Simulation summary

rhombohedral Al4PN3 (R3m, #160)
functional: LAK
DOS near EF (about ±0.2 eV): 0.078 states/eV per atom

Mo, at 10 GPa
functional: AM05
DOS near EF (about ±0.2 eV): 0.606 states/eV per atom
mean Fermi velocity ⟨vF⟩: 8.276 10⁵ m/s
orientationally averaged unscreened plasma frequency: 9.227 eV
direction-averaged ρλ: 5.570 10⁻¹⁶ Ω m²
measured: Mo (Im-3m): product of resistivity and mean free path = 7.7 10⁻¹⁶ Ω m² (film, 295 K, by Fuchs' model, Fuchs-Sondheimer fit of resistivity against thickness); Mo (Im-3m) at ambient pressure: plasma energy = 7.5 eV

B2 GaRu, at 6 GPa
functional: DFT (LDA)
DOS near EF (about ±0.2 eV): 0.837 states/eV per atom
mean Fermi velocity ⟨vF⟩: 5.040 10⁵ m/s
orientationally averaged unscreened plasma frequency: 7.814 eV
direction-averaged ρλ: 5.553 10⁻¹⁶ Ω m²

rock-salt LaSe
functional: DFT-PBE
DOS near EF (about ±0.2 eV): 0.540 states/eV per atom
mean Fermi velocity ⟨vF⟩: 7.956 10⁵ m/s

tetragonal Ni2CaP2 (I4/mmm, #139)
functional: DFT-PBE
DOS near EF (about ±0.2 eV): 0.450 states/eV per atom

trigonal Al2Ni (P-3m1, #164)
functional: DFT-PBE
DOS near EF (about ±0.2 eV): 0.392 states/eV per atom
mean Fermi velocity ⟨vF⟩: 6.235 10⁵ m/s

tetragonal CaBa2N2 (I4/mmm, #139)
functional: PBE+SOC
remark: doubtful
DOS near EF (about ±0.2 eV): 0.682 states/eV per atom

NbC2 (P6/mmm), on the lattice of NbB2
functional: r2SCAN+D3(BJ)
DOS near EF (about ±0.2 eV): 0.487 states/eV per atom
mean Fermi velocity ⟨vF⟩: 7.886 10⁵ m/s

tetragonal Al2RhIr (P4/mmm, #123)
functional: revPBE
DOS near EF (about ±0.2 eV): 0.294 states/eV per atom
mean Fermi velocity ⟨vF⟩: 4.534 10⁵ m/s

tetragonal CaGe2 (I4/mmm, #139)
functional: SCAN
DOS near EF (about ±0.2 eV): 0.465 states/eV per atom
mean Fermi velocity ⟨vF⟩: 5.941 10⁵ m/s

cubic W3Ta (Pm-3m, #221), using the TaCo3 cell parameters
functional: optB86b-vdW
DOS near EF (about ±0.2 eV): 0.898 states/eV per atom
mean Fermi velocity ⟨vF⟩: 5.295 10⁵ m/s

NbMoCSi (P3m1)
functional: DFT-PBEsol
DOS near EF (about ±0.2 eV): 0.696 states/eV per atom
mean Fermi velocity ⟨vF⟩: 2.748 10⁵ m/s
Hill shear modulus: 77.15 GPa
polycrystalline Young's modulus (Hill): 209.1 GPa
elastic stiffness c11: 288.5 GPa
elastic stiffness c12: 229.0 GPa